Computed values

DFT (PBEsol) run on rutile germanium(IV) oxide (#136), -1% biaxial strain parallel to (110) finished: V/N = 9.3 A^3/atom [experimental value: unstrained GeO2 (P42/mnm): volume 9.20 Å³/atom (diffraction)]
DFT-LDA run on Ta6AgAu3 (Amm2) finished: computed E_gap = 0.00 eV
HSE06 hybrid DFT run on CdZn3S3Te (P3m1), +1.5% uniaxial strain along [1-100], other dimensions held finished: mean nearest-neighbour (NN) spacing = 2.425 Å, shortest S–neighbor distance in the first coordination shell = 2.340 Å, distance from sulfur to the furthest atom in its first coordination sphere = 2.556 Å
DFT-LDA run on BeCdPH (#156) finished: V/N = 12.4 A^3/atom
r2SCAN meta-GGA run on intermetallic TaCo4Al5 (#123) finished: V/N = 12.3 A^3/atom
DFT (PBEsol) run on ScBiS2 (C2/c), -0.8% uniaxial strain along [010] (remark: without LO-TO splitting) finished: maximum zone-center phonon frequency (no LO-TO splitting) = 361 cm^-1
DFT (PBEsol) run on intermetallic MgTaRu2 (#225) finished: V/N = 14.8 A^3/atom
DFT (PBEsol) run on TiMo2VSi4 (titanium molybdenum vanadium silicide) (#25) finished: room-temperature resistivity = 23.8 micro-ohm cm
WC run on scandium orthoarsenate (ScAsO4) (#65) finished: computed lowest direct bandgap = 0.766 eV
PET-MAD-S 1.6 (machine-learned potential) run on ordered AlGe0.5Si0.5 (#8) finished: E_form = 0.21 eV atom⁻¹
HSE06 hybrid DFT run on ordered In0.75Ga0.25As (#115) finished: computed lowest direct bandgap = 0.556 eV [experimental value: In0.75Ga0.25As (alloy, F-43m): band gap 0.57 eV (12 K, band-to-band photoluminescence peak)]
r2SCAN meta-GGA run on Al3AsSb2 (#44) finished: frequency of the lowest Γ-point optical mode (negative values denote imaginary frequencies) = 71.54 cm^-1, mean phonon thermal conductivity κ_ph at a temperature of 300 K = 43.90 W/mK, average lattice thermal conductivity of the isotopically pure crystal at room temperature = 45.24 W/mK
PET-OMAD-S (machine-learned potential) run on Cd4STe3 (R3m) (remark: without LO-TO splitting) finished: maximum zone-center phonon frequency (no LO-TO splitting) = 263 cm^-1
HSE06 hybrid DFT run on AgRb2AsF6 (#225) (remark: doubtful: it includes the strain energy of another functional's geometry) finished: E_form = -2.20 eV atom⁻¹
DFT (PBEsol) run on YAu5As (yttrium gold arsenide) (#123) finished: stiffness matrix element C33 = 130.7 GPa, stiffness matrix element C44 = 20.04 GPa, Poisson's ratio (Hill) = 0.441, longitudinal wave velocity of the polycrystalline aggregate = 3.095 km/s, transverse sound velocity v_t of the polycrystalline aggregate = 1.002 km/s, elastic-constant Debye temperature T_D = 126.0 K
r2SCAN meta-GGA run on Cd2Ca3Se4Te (#8) finished: CBM effective mass = 0.51 mₑ
HSE06+D3(BJ) run on HfV3S3Se5 (Pm) finished: computed E_gap = 0.00 eV
r²SCAN+rVV10 run on intermetallic SrPt2In2 (#139) finished: density of electronic states g(E) within roughly 0.2 eV on either side of the Fermi level = 0.478 states/eV per atom
PET-MAD-S 1.6+D3(BJ) (machine-learned potential) run on Ga2AlAs3 (gallium aluminum arsenide) (#21) finished: V/N = 22.5 A^3/atom
r2SCAN meta-GGA run on Zn2Be3SeTe4 (#160), under uniaxial strain of -2.25% in the [11-20] direction finished: V/N = 23.5 A^3/atom
HSE12s run on intermetallic YAgZnAl2 (#107), in the unit cell of YCuZnAl2 (remark: without LO-TO splitting) finished: maximum zone-center phonon frequency (no LO-TO splitting) = 325 cm^-1
GW (G0W0 from HSE06) run on Cs2BeO2 (cesium beryllium oxide) (#139) finished: computed E_gap = 5.25 eV
DFT (PBEsol) run on indium orthotantalate (InTaO4) (#65) finished: V/N = 12.3 A^3/atom [experimental value: InTaO4 (P2/c): volume 11.98 Å³/atom (diffraction)]
PBEsol+D3 run on GeSiC2 (P-6m2), +1.5% uniaxial strain along [1-100], other dimensions held finished: computed lowest direct bandgap = 1.686 eV
DFT-LDA run on intermetallic PdSn (#63) finished: E_form = -0.48 eV atom⁻¹
DFT-LDA run on ZnSr3N2O (#123) finished: m_h* (harmonic average over directions) = 0.655 mₑ, G_VRH = 49.03 GPa, E_VRH = 124.1 GPa, stiffness matrix element C11 = 154.3 GPa, stiffness matrix element C12 = 49.35 GPa
r²SCAN+D3(BJ) run on AgCd2InSe2S2 (Fmm2) (remark: doubtful) finished: one-third of the trace of the high-frequency dielectric tensor = 6.603, direction-averaged n(0) = 2.570
r2SCAN meta-GGA run on intermetallic Ta3W2V (#123) finished: 300 K lattice-scattering resistivity in the basal plane = 12.51 micro-ohm cm, e-ph resistivity at room temperature (I ∥ c) = 17.88 micro-ohm cm, electron-phonon coupling strength λ = 0.653, electron mean free path at room temperature = 5.182 nm
BEEF-vdW run on ZrTe2 (R-3m), -0.5% biaxial strain in the (0001) plane finished: V/N = 33.3 A^3/atom
DFT (PBEsol) run on intermetallic YPd2Sn (#225), pressure: 2.5 GPa (remark: doubtful) finished: electron-phonon coupling strength λ = 1.364 [experimental value: YPd2Sn (Fm-3m) at ambient pressure: electron–phonon coupling constant 0.7 (polycrystal, by McMillan's formula, inverted McMillan formula from Tc and the Debye temperature)]
PET-OMat-S (machine-learned potential) run on Ag3CuS2 (silver copper sulfide) (#166) finished: bulk modulus B = 47 GPa
HSE06 hybrid DFT run on MgCd3Hg2S6 (magnesium cadmium mercury sulfide) (#156), under uniaxial strain of +1.6% in the [11-20] direction finished: length of lattice vector a = 4.148 Å, c-axis length = 20.14 Å, calculated density = 5.223 g/cm^3, mean nearest-neighbour (NN) spacing = 2.529 Å, shortest Mg–neighbor distance in the first coordination shell = 2.456 Å, distance from magnesium to the furthest atom in its first coordination sphere = 2.507 Å